Q: What does derived from a Pourbaix diagram (r²SCAN+U, with tabulated energies of ions and oxides) give for CoTa2O6 (P42/mnm)?
A: The largest thermodynamic driving force for aqueous decomposition at pH 0 over the 1.23 to 1.8 V potential window, normalized per Co atom is 0.66 eV.